| crystal | space group | system | functional | remark | result | experiment |
|---|---|---|---|---|---|---|
| Bi₃S₃O₂ | No. 139 | +1.5% uniaxial deformation along [100] | r2SCAN+D3(BJ)-ATM | - | energy difference ΔE with respect to the unstrained lattice 1.444 meV per atom; σ (uniaxial, tension positive) 1.501 GPa | - |
| barium calcium zinc telluride BaCaZnTe₃ | No. 63 | +2.25% shear deformation between [001] and [100] | HSE | - | calculated band-gap energy 2.09 eV | - |
| Nb-Cr compound Nb₆Cr | No. 12 | - | HSE | without LO-TO splitting | highest phonon wavenumber at q = 0 (without LO–TO splitting) 257 cm⁻¹ | - |
| chalcopyrite-type CuPN₂ | - | -2.4% biaxial strain in (110), no Poisson relaxation | DFT-LDA | - | energy difference ΔE with respect to the unstrained lattice 20.50 meV per atom; mean in-plane stress σ∥ (positive = tensile) -15.55 GPa | - |
| GaAl4P4N | P1 | - | DFT-LDA | doubtful: it includes the strain energy of another functional's geometry | E_mix (ref. GaAl₄P₅ and GaAl₄N₅, both I-4) 84.53 meV per atom | - |
| beta-silicon nitride | - | at 3 GPa | GGA-PBEsol | - | volume per atom 10.3 Å³ per atom | Si3N4 (P63/m) at ambient pressure: volume = 10.40 Å³/atom (295 K, diffraction) |
| Cs4KF5 | I4 | - | DFT-LDA | doubtful: it includes the strain energy of another functional's geometry | enthalpy of formation -2.86 eV/atom | - |
| WMo₂Ti₃Ge₂Si | No. 38 | - | r2SCAN-L | - | enthalpy of formation -0.44 eV/atom | - |